| formula | space group | case | method | remark | largest spin moment on one atom [μB] | expt. |
|---|---|---|---|---|---|---|
| rutile CrO2 | P42/mnm | - | HSE06 hybrid DFT | - | 2.331 | - |
| RbMo3Te3 | P63/m | Ba substituting for Rb, 1 in 4 | GGA-PBEsol | - | 0.071 | - |
| MnSbSe2I | C2/m, #12 | - | GGA-PBEsol | - | 4.248 | - |
| t-zirconium oxide | - | neutral Zr vacancy (V_Zr), 24-atom cell | r2SCAN+rVV10 | - | 0.770 | - |
| Ca2Mn3O8 | C2/m, #12 | - | r2SCAN meta-GGA | - | 2.865 | ordered moment 2 μB (for Mn, 4 K, neutron powder diffraction) |
| ordered Ge0.5Si0.5O2 | C2221, #20 | neutral Si vacancy (V_Si), 24-atom cell | GGA-PBE | doubtful | 0.584 | - |
| WMo2Si6 | - | (001)-oriented film, about 10 Å thick ({100} on the underlying tetragonal axes), with Ti for the outermost Mo | GGA-PBEsol | doubtful | 0.213 | - |
| rutile MnF2 | P42/mnm | - | LAK | - | 4.605 | ordered moment 5 μB (rutile, for Mn) |